First-principles data

Q: What does strained cells' levels (r2SCAN, without spin-orbit coupling) give for ordered CuInTe$_{0.5}$S$_{1.5}$ (C2)?
A: The electrons' deformation potential is 4.8 eV.

Task: estimate the DFT (r2SCAN) result for the (001) surface plane of HfTi$_2$O$_6$ (C2/m).
Answer: surface energy 1.01 J/m2

Task: estimate the DFT (r2SCAN) result for the (0001) surface of Ni2In3 (P-3m1) (no spin).
Answer: work function 4.28 eV

Q: What does DFT (PBEsol) give for V$_2$NH (R$\bar{3}$m)?
A: The volume is 7.9 Å³/atom.

Task: estimate the DFT (r2SCAN) result for SrCaFeO$_3$Cl (P4/nmm).
Answer: largest atomic moment 3.64 μB, magnetisation 0.00 T and lead of parallel spins over the best other order -274.2 meV per magnetic atom

Q: What does r2SCAN+D4 give for Bi$_{10}$Te$_3$ (R$\bar{3}$m)?
A: The bulk modulus is 31 GPa.

Q: What does DFT (r2SCAN) give for the (11$\bar{2}$2) surface plane of ZrRh$_6$Ge$_4$ (P$\bar{6}$m2) (remark: perhaps lowered by a distortion)?
A: The surface energy is 1.70 J/m2.

Task: estimate the DFT (r2SCAN) result for stannite CuZn$_2$InSe$_4$.
Answer: lattice thermal conductivity along a at 300 K by the Boltzmann equation in r2SCAN 8.26 W/(m K), lattice thermal conductivity along b at 300 K by the Boltzmann equation in r2SCAN 8.26 W/(m K), lattice thermal conductivity along c at 300 K by the Boltzmann equation in r2SCAN 8.28 W/(m K), free path beyond which half of the heat is carried at 300 K by the Boltzmann equation in r2SCAN 120.3 nm, mean lattice thermal conductivity with one isotope of each element at 300 K by the Boltzmann equation in r2SCAN 8.38 W/(m K) and share of the heat-carrying phonons' scattering that is by four-phonon collisions at 300 K by the Boltzmann equation in r2SCAN 14.3 %

Task: estimate the DFT (r2SCAN) result for Hf5CrSb2 (I4/mcm).
Answer: net magnetic moment 0.00 μB/atom

Q: What does Boltzmann equation in r2SCAN+rVV10 give for ordered Mg$_{0.5}$Zn$_{0.5}$Te (P$\bar{4}$m2)?
A: The share of the lattice thermal conductivity that is tunnelling between modes at 300 K by the Boltzmann equation in r2SCAN is 0.38 %, the ratio of the best direction's lattice thermal conductivity to the worst's at 300 K by the Boltzmann equation in r2SCAN is 1.17, the lattice thermal conductivity in r2SCAN with dispersion forces at 300 K in the worst direction is 10.6 W/(m K), the mean width of the phonons, as a share of their frequency, at 300 K by the Boltzmann equation in r2SCAN is 0.93 % and the mean lattice thermal conductivity at 300 K by the Boltzmann equation in r2SCAN is 11.81 W/(m K).

Task: estimate the r2SCAN+U result for CuV$_6$O$_{15}$ (P1).
Answer: bulk modulus 89 GPa

Task: estimate the DFT (r2SCAN) result for TcRu$_2$ (Cmcm).
Answer: net magnetic moment 0.00 μB/atom

Q: What does r2SCAN+rVV10 give for K$_2$Te$_3$ (dipotassium tritelluride) (Cmc2$_1$)?
A: The shear modulus is 11 GPa and the Young's modulus is 27 GPa.

Task: estimate the hybrid DFT (HSE06) result for BaAlBO$_4$ (R3).
Answer: net magnetic moment 0.00 μB/atom

Q: What does derived from AMSET without the carriers' screening of phonons (r2SCAN's bands fitted to HSE06's, with spin-orbit coupling), and from the phonons' Boltzmann equation (r2SCAN) give for wurtzite-stannite copper cadmium germanium sulfide (Pmn2$_1$)?
A: The peak figure of merit with holes at 300 K for the calculated lattice is 0.053.

When Mg2SiO4 (Imma) is measured, the shear modulus is 115 GPa (Brillouin scattering). When Mg2SiO4 (orthorhombic, Pnma) is measured, the Young's modulus is 201 GPa (polycrystal, 293 K).
Task: estimate the DFT (r2SCAN) result for wadsleyite (dimagnesium silicate) (Imma).
Answer: shear modulus 115 GPa and Young's modulus 283 GPa